Simulation summary

According to DFT-r2SCAN, Li₂FeI₄ (lithium iron iodide) [Pnma] has a calculated bandgap of 0.79 eV.
At the G0W0 with spin-orbit coupling level, Mg3MoO6 [R3] shows a calculated bandgap of 4.48 eV.
At the HSEsol level, Al₇Cd₁₆Ag₈SbS₃₂ [I4̄2m] shows a calculated bandgap of 1.45 eV.
At the DFT-r2SCAN level, Pd3Sn2 [Ibam] shows a calculated bandgap of 0.00 eV. In experiments on Pd3Sn2 (phase not stated), the band gap is 0 eV (a metal, no gap).
At the r2SCANh level, Ga₁₅Zn₈Ge₈SbN₃₂ [I4̄] shows a calculated bandgap of 1.06 eV.
At the r2SCAN+rVV10 level, KDyS₂ (potassium dysprosium sulfide) [R3̄m] (remark: 4f levels left out) shows a calculated bandgap of 2.62 eV.
According to r2SCAN+rVV10, K2Pb3I8 [C2/m] has a calculated bandgap of 3.06 eV.
According to DFT-HSE06, SnB₂O₃F₂ [P31m] has a calculated bandgap of 5.80 eV. When SnB2O3F2 (P31m) is measured, the band gap is 5.1 eV (powder, UV-vis reflectance).